Ge3Se2S (Amm2), (001) in-plane biaxial strain of +1.6%
functional: vdW-DF-C09
density of states within about 0.2 eV of the Fermi level: 0.067 states/eV per atom

Sn2Hg3Se5 (I4/mmm)
functional: GGA-PBEsol
density of states within about 0.2 eV of the Fermi level: 0.283 states/eV per atom

ScAuSn (P-62m)
functional: LDA
density of states within about 0.2 eV of the Fermi level: 0.555 states/eV per atom

MgNbRh2 (Fm-3m), on the lattice of MgNbFe2
functional: TPSS
density of states within about 0.2 eV of the Fermi level: 0.809 states/eV per atom
mean Fermi velocity: 2.776 10⁵ m/s

AlCoCa2O6 (C2/m)
functional: LDA+SOC
density of states within about 0.2 eV of the Fermi level: 0.483 states/eV per atom
largest spin moment on one atom: 1.074 μB
largest orbital moment on one atom, in size: 0.052 μB

Heusler GaRu2Ti (Fm-3m)
functional: GGA-PBEsol
density of states within about 0.2 eV of the Fermi level: 0.874 states/eV per atom
mean Fermi velocity: 3.370 10⁵ m/s
shear modulus (Hill average): 98.01 GPa
Young's modulus (Hill average): 258.3 GPa
elastic constant C11: 342.1 GPa
elastic constant C12: 182.8 GPa

MnAuS2 (P2/c)
functional: GGA-PBEsol
density of states within about 0.2 eV of the Fermi level: 0.386 states/eV per atom
spin polarisation near the Fermi level: -69.94 %
shear modulus (Hill average): 40.50 GPa
Young's modulus (Hill average): 108.2 GPa
largest spin moment on one atom: 1.969 μB
Poisson's ratio (Hill average): 0.336

Ni2PtCoMn2 (P4mm)
functional: LDA
density of states within about 0.2 eV of the Fermi level: 1.335 states/eV per atom
spin polarisation near the Fermi level: 32.62 %
elastic constant C11: 242.0 GPa
elastic constant C12: 269.5 GPa
elastic constant C13: 207.4 GPa
elastic constant C33: 232.2 GPa

InZnY2 (Fm-3m)
functional: HSE
density of states within about 0.2 eV of the Fermi level: 0.514 states/eV per atom
mean Fermi velocity: 4.638 10⁵ m/s

ReMoTiS6 (P3m1), pressure: 1 GPa
functional: rVV10
density of states within about 0.2 eV of the Fermi level: 0.450 states/eV per atom
spin polarisation near the Fermi level: 30.87 %
largest spin moment on one atom: 0.310 μB

NbSrB4 (P6/mmm)
functional: HSE03
density of states within about 0.2 eV of the Fermi level: 0.257 states/eV per atom

Ni5CrC2N2 (Cm), pressure: 3 GPa
functional: GGA-PBEsol
density of states within about 0.2 eV of the Fermi level: 0.562 states/eV per atom

NiZr6Se2 (P-62m)
functional: optPBE-vdW
density of states within about 0.2 eV of the Fermi level: 0.654 states/eV per atom

Al3Ti2W (Amm2)
functional: rSCAN
density of states within about 0.2 eV of the Fermi level: 0.633 states/eV per atom

NiCaO2 (P4/mmm), pressure: 8 GPa
functional: PBEsol+SOC
density of states within about 0.2 eV of the Fermi level: 0.589 states/eV per atom
largest orbital moment on one atom, in size: 0.047 μB

Au3Pt4Cr (I4/mmm)
functional: GGA-PBEsol
density of states within about 0.2 eV of the Fermi level: 0.771 states/eV per atom
spin polarisation near the Fermi level: 25.31 %
largest spin moment on one atom: 2.721 μB
magnetocrystalline anisotropy (positive for an easy axis): -0.405 meV/atom
magnetocrystalline anisotropy per volume (positive for an easy axis): -4.202 MJ/m³
orbital moment of the most magnetic element: 0.034 μB

Cu3Au-type Mn3Ge
functional: TM
density of states within about 0.2 eV of the Fermi level: 1.054 states/eV per atom
mean Fermi velocity: 2.046 10⁵ m/s
spin polarisation near the Fermi level: 43.58 %
largest spin moment on one atom: 1.808 μB
measured: ordered moment = 0.87 μB (powder, for Mn, saturation magnetisation per Mn)

NiIrMnTi (P42/mmc)
functional: r2SCAN+rVV10
density of states within about 0.2 eV of the Fermi level: 0.482 states/eV per atom
spin polarisation near the Fermi level: -77.40 %
largest spin moment on one atom: 3.689 μB

V5RuGe2 (P-4m2), -0.8% uniaxial strain along [100]
functional: r2SCAN+SOC
density of states within about 0.2 eV of the Fermi level: 0.516 states/eV per atom
energy relative to the unstrained cell: 0.877 meV/atom
uniaxial stress, positive in tension: -2.722 GPa

NiK2H4 (I4/mmm)
functional: AM05
density of states within about 0.2 eV of the Fermi level: 0.182 states/eV per atom

CuMn4Ti5 (P4/mmm)
functional: r²SCAN
density of states within about 0.2 eV of the Fermi level: 0.966 states/eV per atom

PbTi8 (I4/mmm)
functional: HSE
remark: doubtful: the average over energy may be far from the value at the Fermi level itself, and can even change the other way
density of states within about 0.2 eV of the Fermi level: 0.683 states/eV per atom

B4N3Sb (Amm2), cell parameters taken from B4N3As
functional: r²SCAN
density of states within about 0.2 eV of the Fermi level: 0.085 states/eV per atom

ZrIrGa5 (P4/mmm)
functional: LDA
density of states within about 0.2 eV of the Fermi level: 0.385 states/eV per atom